First-principles data

r2SCAN+rVV10 run on Mn2Se3 (R-3) finished: mean atomic volume = 20.9 Å³ per atom
r2SCAN run on SrPt2B (P6222) finished: mean atomic volume = 17.4 Å³ per atom
r2SCAN run on YZr2N3 (I4/mmm) finished: mean atomic volume = 12.8 Å³ per atom
r2SCAN run on LiSbTeO6 (P-31c) finished: mean atomic volume = 12.2 Å³ per atom
r2SCAN run on Ti6SiC4 (P63/mmc) finished: mean atomic volume = 12.0 Å³ per atom
r2SCAN run on TaRu3 (P-6m2) finished: mean atomic volume = 14.6 Å³ per atom
r2SCAN+rVV10 run on SiPN3 (Cc) finished: mean atomic volume = 11.1 Å³ per atom
r2SCAN+rVV10 run on Ge8Te7Se (R3m) finished: mean atomic volume = 26.8 Å³ per atom
r2SCAN run on Ta3O7F (Cmmm) finished: mean atomic volume = 12.1 Å³ per atom
r2SCAN+U run on rutile NiF2 (P42/mnm) finished: mean atomic volume = 11.1 Å³ per atom [observed: volume 11.11 Å³/atom (diffraction)]
r2SCAN run on FeCrO3 (R-3) finished: mean atomic volume = 9.8 Å³ per atom
r2SCAN run on ZrTa3C4 (R-3m) finished: mean atomic volume = 11.5 Å³ per atom